Computed values

compound  space group  case  method  remark  result  measured
orthorhombic CePt intermetallic  Cmcm  -  SCAN  in its own antiferromagnetic order  total magnetic moment per atom 0.00 μB per atom  -
Y2C electride  R-3m  -  HSE06 hybrid DFT  -  lattice constant a 3.611 Å; cell parameter along the c axis 18.378 Å  a = 3.616, c = 17.965 Å
CdI2-type CoBr2  -  -  vdW-DF-cx  -  c33 26.4 GPa; c44 7.5 GPa; c66 12.4 GPa  -
chalcopyrite CuGaSe2  -  -  MS2  -  bulk modulus K 69 GPa  bulk modulus = 71 GPa (chalcopyrite)
half-Heusler HfNiSn  F-43m  -  RPBE  -  aggregate shear modulus 73.6 GPa; isotropic modulus of elasticity E 183 GPa; orientation-averaged Poisson's ratio 0.243; c11 224 GPa; c12 65.8 GPa; c13 65.8 GPa  shear modulus = 65.9 GPa (half-Heusler, isotropic polycrystal, printed as c44, RUS), Young's modulus = 161.1 GPa (half-Heusler, polycrystal, RUS), Poisson's ratio = 0.223 (half-Heusler, polycrystal, hot-pressed)
scheelite SrWO4  I41/a  -  RPBE  -  computed Eg^dir 4.50 eV  -
zinc-blende HgSe  F-43m  -  MS2  -  lattice constant a 6.151 Å  a = 6.084 Å (cubic)
MoI2  Cmce  -  r²SCAN+rVV10  -  total magnetic moment per atom 0.00 μB per atom  -
Heusler Pd2HfGa  -  -  r²SCAN+rVV10, corrected for spin-orbit coupling  -  enthalpy of formation -0.75 eV per atom  -
tetragonal zircon BiVO4  I41/amd  -  PBE+D3  -  bulk modulus K 117 GPa  BiVO4 (C2/c): bulk modulus = 150 GPa
hexagonal scandium germanide Sc5Ge3  P63/mcm  -  revTPSS  -  enthalpy of formation -0.95 eV per atom  -
orthorhombic Mn1 O4 S1  Cmcm  -  PBE+U  -  spin magnetic moment of Mn 4.25 Bohr magnetons  ordered moment = 4.8 μB (orthorhombic, for Mn, 4.2 K)
orthorhombic yttrium nickel germanide YNiGe3  Cmmm  -  DFT (PBEsol)  -  mean atomic volume 17.5 Å³/atom  -
monoclinic GaTe  -  geometry: r2SCAN-rVV10  G₀W₀@r²SCAN, plus r²SCAN's shift by spin-orbit coupling  -  computed E_gap 1.88 eV  band gap = 1.8 eV (layered, 0 K)
B1 CsF  -  structure relaxed at the r²SCAN level  HSE06 with spin-orbit coupling  -  computed Eg^dir 7.50 eV  -
tetragonal Mn2Sb  P4/nmm  -  r2SCAN meta-GGA  -  enthalpy of formation -0.17 eV per atom  formation enthalpy = -7.8 kcal/mol (298 K)
chalcopyrite CuAlS2  I-42d  -  revPBE  -  enthalpy of formation -0.77 eV per atom  -
CaGeO3 perovskite  Pnma  -  AM05  -  bulk modulus K 180 GPa  bulk modulus = 194 GPa (orthorhombic perovskite, single crystal, high-pressure single-crystal X-ray diffraction)
cubanite (CuFe2S3)  -  -  DFT-LDA  it relaxed far from the starting structure  total magnetic moment per atom 0.00 μB per atom  -
A15 V3Ga  -  -  rVV10  -  total magnetic moment per atom 0.00 μB per atom  -
cubic aluminum antimonide AlSb  F-43m  -  r²SCAN+D3  -  longitudinal sound speed 4.88 km/s; transverse acoustic velocity 2.78 km/s; Debye temperature θD 297 K  longitudinal speed of sound = 4.85 km/s (298 K), transverse speed of sound = 2.84 km/s, Debye temperature = 292 K (referred to 0 K)
cubic zinc telluride ZnTe  F-43m  -  optB86b-vdW  without LO-TO splitting  top zone-centre optical mode 175 cm⁻¹  highest zone-centre phonon = 177 cm⁻¹ (zinc blende, single crystal, 300 K, off-resonance Raman)
rock salt RbBr  -  -  LAK  -  mean atomic volume 40.4 Å³/atom  volume = 40.65 Å³/atom (diffraction)
corundum-type Ti2O3  R-3c  -  optB88-vdW  -  aggregate shear modulus 88.8 GPa; isotropic modulus of elasticity E 235 GPa; orientation-averaged Poisson's ratio 0.324; c11 342 GPa; c12 165 GPa; c13 169 GPa  shear modulus = 94.5 GPa, Poisson's ratio = 0.302 (α-Al2O3 type, 296 K, Hill average of single-crystal constants, ultrasonic pulse)